Computed values

rhombohedral Cr4VN5 (No. 166) | PBEsol (remark: doubtful) | DOS near E_F (about ±0.2 eV): 0.935 states/eV per atom | maximum site-projected spin moment: 2.184 μ_B
CuPt-ordered InGaP2 (No. 160), +2% equibiaxial strain in (0001) | PET-OMAD-S (machine-learned potential) | lowest q = 0 optical phonon frequency ν_opt (minus sign if imaginary): 62.31 1/cm
rhombohedral Ga2PAs (No. 160) | PW91 (remark: doubtful: it includes the strain energy of another functional's geometry) | E_f: -0.4 eV per atom
tetragonal Sr3HfTiO7 (No. 107), +1% equibiaxial strain in (110) | r²SCAN | directionally averaged hole effective mass (harmonic mean): 1.457 m0 | strain-induced change in total energy: 2.286 meV atom⁻¹ | mean in-plane stress σ_∥ (positive = tensile): 2.808 GPa
Ruddlesden–Popper bilayer strontium ruthenate (No. 139) | LDA | DOS near E_F (about ±0.4 eV): 0.609 states/eV per atom | spin polarization around the Fermi energy: -6.80 % | maximum site-projected spin moment: 0.864 μ_B
GeSi3O8 (R3m) | vdW-DF-C09 | directionally averaged hole effective mass (harmonic mean): 1.742 m0
InGa6Sb7 (R3m) | r²SCAN | volume: 30 Å³ per atom
tetragonal Ba2ZrTiO6 (No. 123), +2.4% shear deformation between [100] and [001] | rigid-ion Morse (force field) | strain-induced change in total energy: 2.530 meV atom⁻¹ | shear stress τ: 2.441 GPa
tetragonal HfSnSe4 (No. 88) | PBEsol (remark: doubtful) | DOS near E_F (about ±0.4 eV): 0.217 states/eV per atom
cubic nickel antimonide (No. 225) | PBEsol | density ρ: 8.618 g cm⁻³ | mean nearest-neighbour (NN) spacing: 2.591 Å | unit-cell parameter a: 5.181 Å | shortest Ni–X distance (X any atom): 2.591 Å; vs lab value: NiSb (breithauptite, P63/mmc): density 8.23 g/cm³ (specific gravity)
Pt3PdFe3 (R3) | EAM (force field) | lowest q = 0 optical phonon frequency ν_opt (minus sign if imaginary): 88.82 1/cm
rhombohedral antimony telluride (No. 166), +1% equibiaxial strain in (0001) | PBE+D3(BJ) | unit-cell parameter a: 4.317 Å | unit-cell parameter c: 29.50 Å | density ρ: 6.554 g cm⁻³ | mean nearest-neighbour (NN) spacing: 3.045 Å | shortest center-to-vertex distance in the Te coordination polyhedron: 3.016 Å | maximum first-shell bond length around tellurium: 3.159 Å; vs lab value: unstrained Sb2Te3 (R-3m): a = 4.25 Å, density 6.44 g/cm³ (298 K)
hexagonal sodium arsenide (No. 194) | rVV10 (remark: doubtful: it includes the strain energy of another functional's geometry) | E_f: -0.5 eV per atom; vs lab value: formation enthalpy -217.7 kJ/mol
α-PbO (P4/nmm) | r2SCAN+rVV10 | volume: 20 Å³ per atom; vs lab value: volume 19.65 Å³/atom (30 K, diffraction)
rhombohedral Zn2HfSnO6 (No. 146) | MACE-MPA-0 (machine-learned potential) | volume: 12 Å³ per atom
tetragonal GeSiO4 (No. 115), 5 GPa | PBEsol | volume: 10 Å³ per atom